Calculated properties

DFT (r2SCAN) predicts that NaBa2CuO3 (P4/mmm, No. 123) has a volume of 19 Å³/atom.
DFT (PBE) predicts that LiMn2CrO6 (R3, No. 146) has a net magnetic moment of 0.0 μB/atom.
DFT (r2SCAN) gives K3Cu3MnF12 (C2/c, No. 15) a volume of 14 Å³/atom.
DFT (r2SCAN) gives rock-salt BaO (Fm-3m) an electronic permittivity by r2SCAN of 3.91. In the lab, BaO (Fm-3m) shows an electronic permittivity of 3.83.
DFT (PBEsol) gives Ti2VH7 (Cmcm, No. 63) a volume of 6 Å³/atom.
DFT (PBE) predicts that Ga2BiSb (I-42d) has a formation energy of -0.1 eV/atom.
LAK predicts that SrCa5P4 (P2/m, No. 10) has a volume of 28 Å³/atom.
DFT (r2SCAN) gives SrN (Immm) a computed least direct gap of 0.34 eV.